Simulation summary

[r2SCAN meta-GGA] alpha-Tl, P = 3 GPa: DOS within ~0.2 eV of EF = 0.399 states/eV per atom, average Fermi velocity = 11.91 10⁵ m/s
[DFT (PBEsol)] BeHg3S3Te in Pmm2: DOS within ~0.2 eV of EF = 0.347 states/eV per atom
[PBE+D3(BJ)] Cs2ClBr in P4/mmm (remark: without LO-TO splitting): top zone-centre optical mode = 121 cm^-1
[vdW-DF2] Ca6As3Br2Cl in P31m: calculated energy gap = 1.75 eV
[PET-OMAD-S (machine-learned potential)] TiMoN2 in P6_3/mmc: minimum optical phonon frequency ω_min at the Γ point (imaginary modes negative) = 130.8 cm^-1
[HSE06@PBE] Mo4SSe7 in P3m1, -2% biaxial strain parallel to (0001): calculated energy gap = 1.24 eV
[DFT (PBEsol)] SrH2 in Fm-3m: V/N = 16.2 A^3/atom [experiment: SrH2 (Pnma): volume 14.93 Å³/atom (293 K, diffraction)]
[PET-MAD-S 1.6 (machine-learned potential)] Ag3AsS3 in R3c: V/N = 21.8 A^3/atom [experiment: volume 20.98 Å³/atom (diffraction)]
[DFT (PBEsol)] Ti2NF2Cl in Pmmm, uniaxial [010] strain of -1%: distance from F to its farthest first-shell neighbor = 1.945 Å, average lateral strain = 0.106 %
[HSE06 hybrid DFT] Li5PS4Cl2 in Amm2: calculated energy gap = 3.96 eV
[GFN1-xTB (tight binding)] BN in Fmm2, +2.4% biaxial strain in the (010) plane: calculated energy gap = 3.60 eV [experiment: unstrained BN (hexagonal, P63/mmc): band gap 5.8 eV (direct)]
[DFT (PBE)] SnWO5 in Pmn2_1 (remark: doubtful: it includes the strain energy of another functional's geometry): ΔHf = -1.69 eV atom⁻¹
[vdW-DF2] LaRh5 in P6/mmm: DOS within ~0.2 eV of EF = 1.432 states/eV per atom
[AM05] Sb2Pb2O7 in Fd-3m: calculated energy gap = 0.00 eV
[rev-vdW-DF2] Ge2SSe in Amm2: calculated energy gap = 0.44 eV [experiment: Ge2SSe (alloy, Pnma): band gap 1.28 eV (optical absorption)]
[rev-vdW-DF2] Co2OF2 in C2/m: mean radius of the first coordination shell around the cobalt site = 1.950 Å
[GFN1-xTB (tight binding)] Al2GaBAs4 in P-42m, +1.2% biaxial strain in the (001) plane: energy relative to the unstrained structure = 1.843 meV per atom, avg. in-plane stress (+ = tension) = 1.223 GPa
[HSE06@PBE] PbCl2-type BaCl2: calculated energy gap = 6.36 eV
[DFT (PBE)] Y3Sc2InN6 in Pm: directionally averaged hole effective mass (harmonic mean) = 0.444 mₑ
[MACE-MPA-0 (machine-learned potential)] CaTiO2Se in P3m1: minimum optical phonon frequency ω_min at the Γ point (imaginary modes negative) = 144.2 cm^-1
[DFT (PBEsol)] cubic BaZrO3 in Pm-3m, uniaxial [001] strain of +1.2%: energy relative to the unstrained structure = 1.708 meV per atom, stress along the uniaxial loading direction (positive for tension) = 3.249 GPa
[BLYP] VMn2Tl in Fm-3m (remark: doubtful): V/N = 16.8 A^3/atom
[MACE-MPA-0 (machine-learned potential)] NiAgCu2 in R-3m: ΔHf = 0.13 eV atom⁻¹
[SevenNet-0 (machine-learned potential)] MgZn4S5 in R3m: ΔHf = -0.93 eV atom⁻¹